Simulation summary

NdNbO4 (C2/c) / DFT (r2SCAN) / volume 13.4 Å³/atom [observed: volume = 13.14 Å³/atom (diffraction)]
BO₄Ta (I4₁/a) / r2SCAN+rVV10 / volume 8.1 Å³/atom [observed: BO4Ta (I41/amd): volume = 8.82 Å³/atom (diffraction)]
Mg7Si3Te (R3m) / DFT (r2SCAN) / volume 23.7 Å³/atom
LaO₆RbTc₂ (Fm3̄m) / DFT (r2SCAN) / volume 12.6 Å³/atom
Cr₅CsS₆Te₂ (C2/m) / DFT (r2SCAN) / volume 22.0 Å³/atom
BaF₄Mn (Cmc2₁) / r2SCAN+U / volume 15.9 Å³/atom [observed: volume = 16.13 Å³/atom (296 K, diffraction)]
AlCl₆KPd (P2₁/m) / r2SCAN+rVV10 / volume 26.6 Å³/atom
Sr2CrMoO6 (P21/c) / r2SCAN+U / volume 12.1 Å³/atom